Simulation summary

tetragonal BaPbHf<sub>2</sub>O<sub>6</sub> (P4/mmm) was studied in HSE06, where its calculated minimum direct band gap equals 4.862 eV.
Within PBE, rhombohedral PbBi<sub>2</sub>ZrO<sub>6</sub> (R32) is found to have a calculated minimum direct band gap of 1.073 eV.
Within HSE06@PBE, monoclinic HfO2 (P21/c) is found to have a calculated minimum direct band gap of 5.970 eV. Experiment gives it a smallest direct gap of 5.61 eV (monoclinic, powder, 300 K, diffuse reflectance).
orthorhombic Sr<sub>2</sub>Ca<sub>2</sub>As<sub>2</sub>O (Imm2) was studied in PBE+D3, where its calculated minimum direct band gap equals 1.125 eV.
beta-germanium nitride was studied in HSE06@PBE, where its calculated minimum direct band gap equals 3.272 eV.
MnSiN2 (Pna21) was studied in r2SCAN, where its calculated minimum direct band gap equals 2.713 eV.
Within HSE06@PBE, MgZnO2 (Pmn21) (at 10 GPa) is found to have a calculated minimum direct band gap of 3.918 eV. Experiment gives MgZnO2 (alloy, P63mc) a band gap of 4.5 eV (film).
monoclinic ordered SnPb<sub>2</sub>Se<sub>1.5</sub>Te<sub>1.5</sub> (Cm) was studied in HSE06@PBE, where its calculated minimum direct band gap equals 0.433 eV.
Within HSE06, KLaTi2O6 (Amm2) is found to have a calculated minimum direct band gap of 3.603 eV.
Within PBE+SOC, a two-dimensional crystal of ordered SnS<sub>0.5</sub>Te<sub>0.5</sub> (biaxially strained in plane by +1%) is found to have a calculated minimum direct band gap of 0.638 eV.
Within GW (G0W0 from PBEsol), rhombohedral Li<sub>2</sub>TiWO<sub>6</sub> (R3) is found to have a calculated minimum direct band gap of 4.683 eV.
NaHZnSiO4 (P212121) (+0.75% biaxial strain in the (100) plane) was studied in PW91, where its calculated minimum direct band gap equals 3.591 eV.
Li3N (P6/mmm) was studied in HSE06, where its calculated minimum direct band gap equals 2.266 eV.
Within PBEsol, rhombohedral ordered GaP<sub>0.4</sub>As<sub>0.6</sub> (R3m) ((0001)-plane biaxial strain: -3%) is found to have a calculated minimum direct band gap of 0.911 eV. In experiments on unstrained GaP0.4As0.6 (alloy, F-43m), the band gap is 1.91 eV (300 K).
Within HSE06@PBE, monoclinic ordered YTa<sub>0.5</sub>Nb<sub>0.5</sub>O<sub>4</sub> (P2) is found to have a calculated minimum direct band gap of 5.830 eV.
tetragonal ordered Cd<sub>0.2</sub>Zn<sub>0.8</sub>Se (I-4m2) was studied in LDA, where its calculated minimum direct band gap equals 0.994 eV. Experiment gives Cd0.2Zn0.8Se (alloy, zincblende, F-43m) a band gap of 2.37 eV (film, 300 K, spectroscopic ellipsometry).
cubic CsRbTeI<sub>6</sub> (F-43m) (uniaxially strained by +1.5% along [001]) was studied in PBE, where its calculated minimum direct band gap equals 1.650 eV.
Within PBE0, tetragonal rubidium tetrachloropalladate (P4/mmm) is found to have a calculated minimum direct band gap of 3.915 eV.
Within HSE06@PBE, tetragonal Rb<sub>2</sub>Mg<sub>2</sub>SbBi (P4mm) (uniaxially strained by -1% along [001]) is found to have a calculated minimum direct band gap of 1.304 eV.
Within RPBE, a sheet of RuNiCl6 is found to have a calculated minimum direct band gap of 0.447 eV.
tetragonal yttrium niobate (P-4m2) was studied in HSE06@PBE, where its calculated minimum direct band gap equals 4.097 eV. Experimentally, YNbO4 (C2/c) has an optical gap of 4.4 eV (luminescence excitation spectrum).
Within GW (G0W0 from PBE), GeF2 (Fm-3m) is found to have a calculated minimum direct band gap of 5.849 eV.
trigonal ordered Ga<sub>0.5</sub>Al<sub>0.5</sub>N (P3m1) ((0001)-plane biaxial strain: +1%) was studied in HSE06@PBE, where its calculated minimum direct band gap equals 4.104 eV.
Within HSE06, trigonal ordered MoSe<sub>1.5</sub>Te<sub>0.5</sub> (P3m1) is found to have a calculated minimum direct band gap of 1.552 eV. Experimentally, MoSe1.5Te0.5 (alloy, P63/mmc) has an optical gap of 1.42 eV (1 layer, photoluminescence peak).
monoclinic ordered Mg<sub>0.6</sub>Zn<sub>0.4</sub>O (C2/m) was studied in GLLB-SC, where its calculated minimum direct band gap equals 4.840 eV.
hexagonal BaBPF<sub>10</sub> (P-62m) (+1.5% biaxial strain in (0001), no Poisson relaxation) was studied in PBE, where its calculated minimum direct band gap equals 7.135 eV.
Within AM05, high quartz (silica) is found to have a calculated minimum direct band gap of 5.800 eV. In experiments on SiO2 (P42/mnm), the optical gap is 8.75 eV (single crystal, 290 K, optical absorption threshold).
Within GW (G0W0 from PBE), TeO3 (R-3c) is found to have a calculated minimum direct band gap of 2.833 eV.
Within HSE06@PBE, trigonal ordered In<sub>0.125</sub>Al<sub>0.875</sub>N (P3m1) is found to have a calculated minimum direct band gap of 2.482 eV.
Within PBEsol, tetragonal ordered PbS<sub>0.8</sub>Te<sub>0.2</sub> (I4/m) (remark: doubtful: the gap is so narrow that the bands may be crossed or inverted) is found to have a calculated minimum direct band gap of 0.135 eV.
tetragonal PbSrZrSnO<sub>6</sub> (P4/mmm) was studied in mBJ, where its calculated minimum direct band gap equals 3.877 eV.
SrTiO3 (P63/mmc) was studied in PBE0, where its calculated minimum direct band gap equals 4.020 eV. When SrTiO3 (perovskite, Pm-3m) is measured, the smallest direct gap is 3.75 eV (ellipsometry).